First-principles data

Within rMS-RPBEl, CoPdSb2 in P-3m1 is found to have a density of states within about 0.2 eV of the Fermi energy of 0.581 states/eV per atom and an average electron speed at the Fermi level of 5.306 10⁵ m/s.

The (110) surface of Ti2FeIn in P4/mmm (4.1 Å film) was studied in PBEsol+DMFT, where its largest local d moment surviving at long times in the paramagnet equals 0.185 Bohr magnetons, its maximum equal-time d-shell moment equals 1.777 Bohr magnetons and its m*/m_band equals 1.209.

Within r2SCANh, Hf2VSnS8 in P2/m is found to have a highest spin moment of any atom of 1.169 Bohr magnetons.

Within optB88-vdW, Te substituting for Se (5-fold site) in IrIn6Se2S in P1 (1 in 6) is found to have a density of states within about 0.4 eV of the Fermi energy of 0.217 states/eV per atom.

Within PBEsol, a (100) slab of Mg2Ga2Al3 in C2/m (9.5-Å-thick slab) is found to have an electron work function of 4.04 eV.

ordered InAs0.125P0.25Sb0.625 in Cm was studied in N12, where its calculated energy band gap equals 0.00 eV.

NiTl6 in P4/mmm was studied in PBEsol, where its volume per atom equals 25.5 Å^3/atom.

Within MACE-MPA-0 (machine-learned potential), a (100) slab of CoNi2Si6 in C2/m (7.6-Å-thick slab) is found to have a surface energy per unit area of 1.34 J m-2.

Within r2SCAN, Zn replacing In (4-fold site) in In2CuAu3Sn3 in P3m1 (1 of 8 replaced) (remark: doubtful) is found to have a substitution energy of 0.17 eV.

A neutral Ir-on-V antisite in Y2VIr3 in R-3m (24-atom cell) was studied in HSE06, where its density of states within about 0.4 eV of the Fermi energy equals 0.528 states/eV per atom.

B substituting for N (next to 6 Mo) in NbMo2CrN4 in P3m1 (1 in 16) was studied in HSE12 (remark: doubtful: the cells may differ in a second way, such as a distortion that only some of them made, so their differences needn't come from the stated change), where its density of states within about 0.4 eV of the Fermi energy equals 0.317 states/eV per atom.

Within HSE06, the neutral B interstitial in Sr4TaTi3O12 in Im-3m (relative to the pure elements, supercell of 40 atoms) (remark: doubtful: it includes the strain energy of another functional's geometry) is found to have a ΔE_f of 5.60 eV.

ordered Y2OI1.5Br0.5 in Cm was studied in r2SCAN+D3(BJ), where its mean Br–neighbor distance (3 nearest neighbors) equals 2.917 Å and its mean I–neighbor distance (3 nearest neighbors) equals 3.124 Å.

Nb replacing Hf (14-fold site) in Hf6CoP2 in P31m (1 of 18 replaced) was studied in r2SCAN, where its substitution energy equals 0.08 eV.

Pd replacing Ga in digallium pentatelluride in I4/m (1 of 8 replaced) was studied in HSE06, where its calculated largest E_g near the Fermi energy equals 0.956 eV and its calculated gap between the highest occupied and lowest unoccupied levels equals 0.000 eV. When Ga2Te5 (I4/m) is measured, the smallest direct gap is 1.36 eV (film, optical absorption corrected for scattering).

Within PBEsol, Y2CuGe6 in Amm2 is found to have a heat of formation of -0.50 eV per atom.

A (100) slab of ordered Sr0.8Ca0.2S in I4/mmm (6.3-Å-thick slab) was studied in r2SCAN+rVV10, where its calculated direct band gap equals 1.666 eV.

Within HSE06, a (110) slab of Rb2Co2NiS4 in Fmmm (7.3-Å-thick slab) is found to have a calculated energy band gap of 1.14 eV.

A (100) slab of Sr2Cu2ZnO2Se2 in I4/mmm (4.0-Å-thick slab) was studied in LDA, where its electron affinity χ equals 2.85 eV.

Within DD-r2SCANH, RbKHgTe in F-43m is found to have a calculated largest E_g near the Fermi energy of 2.982 eV and a calculated gap between the highest occupied and lowest unoccupied levels of 2.982 eV.

A (010) slab of VCoNi2Si5 in Imm2 (3.8-Å-thick slab) was studied in LDA (remark: doubtful: the gap is so narrow that the bands may be crossed or inverted), where its calculated direct band gap equals 0.101 eV.

A (101) slab of Rh4CoAl5 in P4/mmm (11.6-Å-thick slab) was studied in BLYP, where its highest spin moment of any atom equals 0.165 Bohr magnetons.

Hf replacing Ta (next to 8 Ta) in Ta7Mo in C2/m (1 of 28 replaced) was studied in PBEsol, where its density of states within about 0.4 eV of the Fermi energy equals 1.205 states/eV per atom.

Within vdW-DF3-opt2, the (10-10) surface of Ca2PdAl3 in P63/mmc (4.8 Å film) is found to have a density of states within about 0.2 eV of the Fermi energy of 0.949 states/eV per atom.

NbVMo3 in Cmcm was studied in BEEF-vdW (remark: doubtful: it includes the strain energy of another functional's geometry), where its heat of formation equals -0.10 eV per atom.

Ta substituting for Hf (13-fold site) in Hf3Te2 in I4/mmm (1 in 15) was studied in HSE06+D3(BJ), where its density of states within about 0.4 eV of the Fermi energy equals 0.362 states/eV per atom.

A (11-20) slab of RaPbTeO6 in P312 (5.5-Å-thick slab) was studied in HSE12s, where its calculated energy band gap equals 3.65 eV.

The (11-20) surface of BeZn2Se2Te in P3m1 (4.0 Å film) was studied in r2SCAN+D3(BJ), where its electron affinity χ equals 2.83 eV.

stannite copper iron tin sulphide was studied in PBEsol+DMFT (remark: not the ground state), where its largest local d moment surviving at long times in the paramagnet equals 3.785 Bohr magnetons and its maximum equal-time d-shell moment equals 3.836 Bohr magnetons.

A (001) slab of LiRuO3 in P21/m (21.3-Å-thick slab) was studied in PBEsol, where its electron work function equals 5.82 eV.

A neutral H vacancy (site 2 of 3) in MnC6N6H8O2 in C2/m (46-atom cell) was studied in GAM, where its net μ_spin per cell equals 9.001 Bohr magnetons and its highest spin moment of any atom equals 4.556 Bohr magnetons.

Within PBEsol, a (11-20)-oriented film of Mn2ZnC (≈8-Å-thick layer, indices in the ordered crystal's lattice basis) is found to have an electron work function of 4.20 eV.